Computed values

Formula, Space group, experiment, Functional, Calculated band gap [eV]
NbCrO4, I4_1md, "NbCrO4 (alloy, P42/mnm): band gap = 2.39 eV (UV-vis diffuse reflectance)", r²SCAN+U, 2.27
CuBa2Te3, P1, -, DFT-r2SCAN, 0.00
FeZn3O4, Pm, -, r²SCAN+U, 0.07
Zn4As2Se, P-4m2, -, r²SCAN+rVV10, 0.54
V2Hf2C3, C2/m, -, DFT-r2SCAN, 0.00
Cu2BaO3, I4_1/amd, -, DFT-HSE06, 2.76
GaInCa2ON2, Pnma, -, DFT-r2SCAN, 1.67
chalcopyrite ZnSnP2, I-42d, band gap = 1.45 eV (298 K), r²SCAN+rVV10, 1.28
Bi2O3, Pnma, "Bi2O3 (α, monoclinic, P21/c): band gap = 2.85 eV", DD-r²SCANH with spin-orbit coupling, 1.97
Al2C, Pa-3, -, DFT-r2SCAN, 0.00
AlRuVO5, P2/c, -, r²SCAN+U, 0.13
Sc2B, Cmcm, -, DFT-r2SCAN, 0.00